Simulation summary

Task: estimate the r²SCAN result for ordered Ge$_{0.125}$Si$_{0.875}$ (R3m).
Answer: atomic volume 20.4 Å³/atom

Q: What does PBE+D3(BJ) give for ordered ZnSe$_{0.8}$Te$_{0.2}$ (I$\bar{4}$m2) (+1% isotropic strain within the (100) plane)?
A: The atomic volume is 24.3 Å³/atom.

Task: estimate the AM05 result for ordered In$_{0.5}$Ga$_{0.25}$Al$_{0.25}$As (P$\bar{4}$2m).
Answer: formation energy -0.30 eV atom⁻¹

Q: What does PBE give for half-Heusler titanium nickel tin (+2.25% isotropic strain within the (001) plane)?
A: The atomic volume is 18.1 Å³/atom.
Experimentally, unstrained TiNiSn (F-43m) has a volume of 17.47 Å³/atom (diffraction).

Task: estimate the SevenNet-0 (machine-learned potential) result for MgHf2O5 (Cmcm).
Answer: atomic volume 13.5 Å³/atom

Task: estimate the PBEsol result for Sr2RuSnO6 (I4/m) (+1% uniaxial strain along [001], other dimensions held).
Answer: mean nearest-neighbour (NN) spacing 2.113 Å, shortest Sn–X distance (X in the first shell) 2.051 Å and d$_{max}$ from Sn to its first coordination shell 2.095 Å

Q: What does r2SCAN+D3(BJ) give for Hf1 Pt1 Se4 (C2/m) (-1.5% (100) biaxial strain, out-of-plane dimension fixed)?
A: The mean nearest-neighbour (NN) spacing is 2.557 Å, the shortest Se–X distance (X in the first shell) is 2.532 Å and the d$_{max}$ from Se to its first coordination shell is 2.653 Å.

Task: estimate the PBE result for Al2 N1 P1 (P3m1).
Answer: atomic volume 15.2 Å³/atom

Task: estimate the PBE result for As1 Co2 S2 Sb1 (P2$_{1}$) (+0.8% isotropic strain within the (001) plane).
Answer: d$_{max}$ from As to its first coordination shell 2.428 Å and strain perpendicular to the (001) plane -0.281 %

Q: What does PBE give for Ba1 Bi1 Na1 Nb1 O6 (F$\bar{4}$3m)?
A: The atomic volume is 15.2 Å³/atom.

Task: estimate the WC result for sphalerite-type cadmium selenide (under uniaxial strain of +0.5% in the [110] direction).
Answer: computed lowest direct bandgap 0.492 eV
In the lab, unstrained CdSe (zincblende, F-43m) shows a band gap of 1.7 eV (300 K).

Q: What does PBE give for Ga3AlAs4 (Amm2) (at 6 GPa)?
A: The d$_{max}$ from Al to its first coordination shell is 2.420 Å and the volume strain ε$_{V}$ is -7.516 %.

Q: What does PBE give for Ni3 Pt1 Si4 (Pmc2$_{1}$) (+1.5% isotropic strain within the (001) plane)?
A: The atomic volume is 13.2 Å³/atom.

Q: What does PBEsol give for C1 N2 Nb3 (C2/m) (-2.25% isotropic strain within the (001) plane)?
A: The density of electronic states g(E) within roughly 0.4 eV on either side of the Fermi level is 0.412 states/eV per atom, the strain energy E$_{s}$ is 20.54 meV atom⁻¹ and the mean in-plane stress σ$_{∥}$ (positive = tensile) is -12.93 GPa.

Task: estimate the PBEsol result for Ag2 Co2 Mg1 Mn1 (P2$_{1}$/m) (under uniaxial strain of -0.75% in the [001] direction).
Answer: cell length a 5.312 Å, b lattice parameter 3.954 Å, length of lattice vector c 7.986 Å, density 8.254 g cm⁻³, mean nearest-neighbour (NN) spacing 2.467 Å and shortest Mg–X distance (X in the first shell) 2.550 Å

Task: estimate the PBE result for As2 Ga1 P1 Sc2 (P$\bar{6}$m2).
Answer: computed band gap 0.00 eV

Q: What does GW (G0W0@PBE) give for alpha-lithium oxide (+1% isotropic strain within the (111) plane)?
A: The computed lowest direct bandgap is 7.782 eV.

Q: What does HSEsol give for Al2 In1 N6 Sc3 (P3m1) (under 8 GPa)?
A: The computed lowest direct bandgap is 2.430 eV.

Q: What does GW (G0W0@PBE) give for Mg3SeTe2 (P3m1) (-1% biaxial strain in the (0001) plane)?
A: The computed lowest direct bandgap is 3.061 eV.

Q: What does PBEsol+D3(BJ) give for tin monoxide (Pmn2$_{1}$) (under uniaxial strain of -0.5% in the [001] direction) (remark: doubtful: it relaxed to a cell whose proportions differ from the given one's by over 8%; without LO-TO splitting)?
A: The top zone-centre optical mode is 459 cm-1.

Q: What does PBEsol give for Ga1 N6 Sc5 (P$\bar{6}$m2) (under uniaxial strain of -1.5% in the [0001] direction)?
A: The average electron effective mass is 0.50 mₑ.

Q: What does PBEsol give for ordered CsPbBr$_{1.5}$I$_{1.5}$ (Pmmm)?
A: The d$_{max}$ from Cs to its first coordination shell is 4.468 Å.

Task: estimate the optB88-vdW result for hexagonal molybdenum phosphide.
Answer: density of electronic states g(E) within roughly 0.2 eV on either side of the Fermi level 0.409 states/eV per atom, Fermi-surface average of v$_{F}$ 5.920 10⁵ m/s, Hill shear modulus 133.4 GPa, Young's modulus E in the Hill approximation 330.8 GPa, elastic constant C$_{11}$ 335.9 GPa and elastic constant C$_{12}$ 115.8 GPa

Q: What does HSE06@PBE give for ordered Mg$_{0.25}$Cd$_{0.5}$Zn$_{0.25}$Se (I$\bar{4}$)?
A: The computed band gap is 1.94 eV.

Q: What does rVV10 give for Ge2C3 (R3m)?
A: The density of electronic states g(E) within roughly 0.2 eV on either side of the Fermi level is 0.155 states/eV per atom.

Q: What does PBE give for zirconium oxysulfide (P2$_{1}$3) (under uniaxial strain of -0.75% in the [111] direction)?
A: The strain energy E$_{s}$ is 0.395 meV atom⁻¹ and the stress along the uniaxial loading direction (positive for tension) is -1.069 GPa.

Task: estimate the PET-OMat-S (machine-learned potential) result for chromium(III) sulfide (R$\bar{3}$).
Answer: atomic volume 17.1 Å³/atom

Task: estimate the SevenNet-0 (machine-learned potential) result for cooperite (platinum(II) sulfide) (remark: without LO-TO splitting).
Answer: top zone-centre optical mode 389 cm-1

Task: estimate the PET-OMat-S (machine-learned potential) result for FeCoMn (P3m1) (remark: without LO-TO splitting).
Answer: top zone-centre optical mode 286 cm-1

Task: estimate the PET-MAD-S 1.6+D3(BJ) (machine-learned potential) result for ordered W$_{0.5}$Mo$_{0.5}$S$_{1.25}$Se$_{0.75}$ (P3m1) (+2.4% isotropic strain within the (0001) plane).
Answer: strain energy E$_{s}$ 17.55 meV atom⁻¹ and mean in-plane stress σ$_{∥}$ (positive = tensile) 5.873 GPa

Task: estimate the PBEsol result for PtPdGe2 (Pmc21) (+2% uniaxial strain along [001]).
Answer: d$_{max}$ from Pt to its first coordination shell 3.019 Å and mean transverse strain ε$_{trans}$ -0.772 %

Task: estimate the PBE result for Ga2 Ir1 Pt1 Sc4 (R$\bar{3}$m) (-0.8% isotropic strain within the (0001) plane).
Answer: density of electronic states g(E) within roughly 0.2 eV on either side of the Fermi level 0.484 states/eV per atom